DFT results

## Hg$_{3}$BeS$_{4}$ (mercury beryllium sulfide) [I-42m, tetragonal], (0 0 1) facet, outermost layer a half layer of Hg, subsurface 2 S
r2SCAN results
surface energy per unit area: 0.3 J m-2

## CdInPS [R3m, rhombohedral], V$_{P}$, defect formation energy minimized over growth conditions
r2SCAN+rVV10 with HSE06 band edges results
remark: further charges may be stable
ΔE$_{f}$(q = +3) with the Fermi energy at the VBM: 0.76 eV
ΔE$_{f}$(q = +2) with the Fermi energy at the VBM: 1.22 eV
ΔE$_{f}$(q = +1) with the Fermi energy at the VBM: 1.15 eV
ΔE$_{f}$(q = 0) with the Fermi energy at the VBM: 2.18 eV
ΔE$_{f}$(q = -1) with the Fermi energy at the VBM: 3.40 eV

## InGaZnO$_{4}$ (indium gallium zinc oxide) [P2/m, monoclinic], Al$_{Zn}$-V$_{Zn}$ pair, alloy in an ordered configuration
r2SCAN results
metastable (+/0) level relative to the valence band maximum: -0.33 eV
metastable (0/−) level relative to the valence band maximum: 0.12 eV

## Na$_{2}$PdO$_{2}$ (sodium palladium oxide) [Immm, orthorhombic], O$_{i}$
r2SCAN with HSE06 band edges results
remark: further charges may be stable
spectral width of the emission at room temperature (h⁺ capture, initial q = -1): 0.42 eV

## ordered Ge$_{0.5}$Si$_{0.5}$O$_{2}$ [P3$_{1}$21, trigonal], Al$_{Si}$
r2SCAN with HSE06 band edges results
remark: further charges may be stable
(0/−) level relative to the valence band maximum: 2.38 eV
(0/−) level's depth below the conduction band minimum: 4.12 eV

## Ge$_{0.75}$Pd$_{0.25}$S [Pnma, orthorhombic], randomly mixed alloy
r2SCAN+rVV10 results
remark: The cell didn't keep the structure that is given, since its atoms moved up to 1.0 Å from their sites, so its values are those of a distorted form
E$_{mix}$: 54.5 meV/atom
ΔH$_{mix}$/[x(1 − x)]: 0.581 eV per shared site
crystal density: 4.73 g cm⁻³
volume in excess of the Vegard's law prediction: 1.0 %

## MgAl$_{2}$SiN$_{4}$ [I-42m, tetragonal], (1 0 1) facet, outermost layer a half layer of Mg, subsurface N, from the bulk band edges
r2SCAN results
ionisation energy: 5.7 eV

## Zn$_{2}$InPN$_{4}$ [Pmn2$_{1}$, orthorhombic], (1 1 0) facet, outermost layer In, subsurface N, from the bulk band edges
HSE06 results
ionisation energy: 5.3 eV

## YAG (Y$_{3}$Al$_{5}$O$_{12}$), Zr$_{Y}$
r2SCAN with HSE06 band edges results
ZPL for capture of a valence-band hole (initial charge state 0): 4.98 eV
relaxation energy for hole capture in charge state 0: 0.95 eV
mean phonon energy ħω for hole capture at q = 0: 73 meV
lower bound on the Huang–Rhys factor S for hole capture in charge state 0: 13.0
classical activation energy for non-radiative capture of a hole by the defect with charge 0: 4.26 eV
luminescence band maximum for radiative capture of a hole by the defect with charge 0: 4.02 eV

## ordered ZnTe$_{0.25}$Se$_{0.75}$ [R3m, rhombohedral], Mn$_{Zn}$, on the 3a site, fractional coordinates 0, 0, 0.49
r2SCAN+rVV10 with HSE06 band edges results
number of singly occupied orbitals in the 0 charge state: 5

## SrCuInS$_{3}$ (strontium copper indium sulfide) [P2$_{1}$/m, monoclinic], Sn$_{In}$
r2SCAN with HSE06 band edges results
number of singly occupied orbitals in the +1 charge state: 0.00
number of singly occupied orbitals in the 0 charge state: 1
number of singly occupied orbitals in the -1 charge state: 0.00

## zinc-blende ZnSe [F-43m], F on Se's site
DD-RSH-CAM results
(+/−) level relative to the valence band maximum: 2.50 eV
(+/−) level's depth below the conduction band minimum: 0.55 eV

## SrSnO3 [Imma], (011) surface, ending in half a plane of O over Sr, from the bulk band edges
r2SCAN results
ionisation energy: 5.2 eV
expt.: SrSnO3 (Pnma): ionisation energy = 8.024 eV (film, 11 nm, in situ UPS)

## Lu4Zr3O12 [P1], O vacancy, site 1a at 0.57 0.12 0.46
DD-RSH-CAM results
remark: further charges may be stable
(−/2−) level relative to the valence band maximum: 6.25 eV
(−/2−) level's depth below the conduction band minimum: 0.98 eV

## Ba$_{2}$NdRuO$_{6}$ (barium neodymium ruthenium oxide) [C2/m, monoclinic], (0 0 1) facet, outermost layer a half layer of Nd, subsurface O
r2SCAN results
out-of-plane displacement of outer neodymium atoms (positive away from the slab centre): -0.20 Å

## Al5O3N3 [Pmm2], (010) surface, ending in AlN over AlN and O, from the bulk band edges
HSE06 results
ionisation energy: 6.8 eV

## Ba$_{4}$MnSn$_{3}$O$_{12}$ (barium manganese tin oxide) [Im-3m, cubic], (1 1 0) facet, outermost layer a half layer of O, subsurface Ba$_{2}$MnSnO$_{2}$ and, on the other side, outermost layer a half layer of O, subsurface Ba$_{2}$Sn$_{2}$O$_{2}$
r2SCAN+U results
surface energy γ̄ (mean of top and bottom surfaces): 1.40 J m-2
occupied surface-state energy referenced to the valence band top: 0.43 eV
average of the principal surface stresses (mean of both faces, tension positive): 0.0 N/m

## Pr-Ni-In compound PrNiIn$_{4}$ [Cmcm, orthorhombic], V$_{In}^{0}$, under In-rich growth conditions, 4a site at x = 0, y = 0, z = 0
r2SCAN results
defect formation energy (no ionic relaxation): 1.07 eV
ΔM$_{tot}$ (excluding 4f moments): 0.0 Bohr magnetons

## β-WP$_{2}$, (0 2 1) facet, outermost layer a half layer of P, subsurface P and W
r2SCAN results
work function φ: 5.1 eV

## Li$_{3}$TlTiS$_{4}$ (lithium thallium titanium sulfide) [P-43m, cubic], F$_{S}$
HSE06 results
(+/0) level relative to the valence band maximum: 2.53 eV
(+/0) level's depth below the conduction band minimum: 1.07 eV

## Ga$_{7}$BN$_{8}$ [Cm, monoclinic], (0 0 1) facet, outermost layer GaBN$_{2}$, subsurface Ga$_{2}$N$_{2}$, from the bulk band edges
HSE06 results
conduction band minimum below the vacuum level: 3.2 eV

## zircon-type YPO$_{4}$, (1 0 0) facet, outermost layer O, subsurface YPO$_{2}$, from the bulk band edges
HSE06 results
ionisation energy: 8.8 eV

## hexagonal La2O3 [P-3m1], N on O's site next to a vacancy of La
PBE0 results
remark: N_O–v_La(+4) may not be converged
(4+/2+) level relative to the valence band maximum: 2.01 eV

## Ruddlesden–Popper Sr$_{4}$Ru$_{3}$O$_{10}$ [Cmce, orthorhombic], (1 1 0) facet, outermost layer O (out of RuO), subsurface SrO$_{2}$, Ru (out of RuO) and SrO$_{2}$
r2SCAN results
out-of-plane displacement of outer oxygen atoms (positive away from the slab centre): -0.08 Å

## LaAgO2 [P63/mmc], (11-20) surface, ending in LaAgO2 over LaAgO2, from the bulk band edges
r2SCAN results
conduction band minimum below the vacuum level: 1.4 eV

## SbAsS$_{3}$ [Pnma, orthorhombic], (1 0 2) facet, outermost layer Sb, subsurface S, AsS$_{3}$ (out of As$_{2}$S$_{3}$), S, Sb, As$_{2}$S$_{2}$ (out of As$_{2}$S$_{3}$) and S and, on the other side, outermost layer S (out of As$_{2}$S$_{3}$), subsurface S, Sb, As (out of As$_{2}$S$_{3}$) and 2 S
r2SCAN+rVV10 results
surface energy γ̄ (mean of top and bottom surfaces): 0.25 J m-2
average of the principal surface stresses (mean of both faces, tension positive): 0.0 N/m

## trirutile-type MgTa$_{2}$O$_{6}$, Li$_{Mg}$, defect formation energy minimized over growth conditions
r2SCAN with HSE06 band edges results
remark: further charges may be stable
E$_{form}$ (E$_{F}$ at midgap): 0.25 eV

## monoclinic HfO2 [P21/c], Al on Hf's site next to Ta on Hf's site
r2SCAN results
(+/0) level relative to the valence band maximum: -0.01 eV
(0/−) level relative to the valence band maximum: 4.13 eV
(−/2−) level relative to the valence band maximum: 4.56 eV

## α-Mg$_{2}$P$_{2}$O$_{7}$, (1 1 0) facet, outermost layer O, subsurface 3 O, from the bulk band edges
HSE06 results
ionisation energy: 8.3 eV

## Cu$_{2}$CdSiTe$_{2}$Se$_{2}$ [Fmm2, orthorhombic], Se$_{Te}$, defect formation energy minimized over growth conditions
r2SCAN+rVV10 with HSE06 band edges results
ΔE$_{f}$(q = 0) with the Fermi energy at the VBM: -0.05 eV

## C4H5DyN2O7S [P2_1/c, No. 14]
r2SCAN+rVV10 results
remark: 4f levels left out
E$_{exf}$: 55.0 meV/Å^2
energy cost per atom of exfoliating a layer: 53 meV/atom
exfoliation energy E$_{exf}$ with the layer frozen at its bulk geometry: 68.5 meV/Å^2
monolayer ionization energy: 4.55 eV
layer thickness d (between outermost atomic centres): 12.61 Å

## Sr$_{4}$Hf$_{1.143}$Ti$_{1.857}$O$_{10}$ [I4/mmm, tetragonal], randomly mixed alloy
r2SCAN results
E$_{mix}$: 5.4 meV/atom
ΔH$_{mix}$/[x(1 − x)]: 0.130 eV per shared site
crystal density: 5.90 g cm⁻³
volume in excess of the Vegard's law prediction: 0.0 %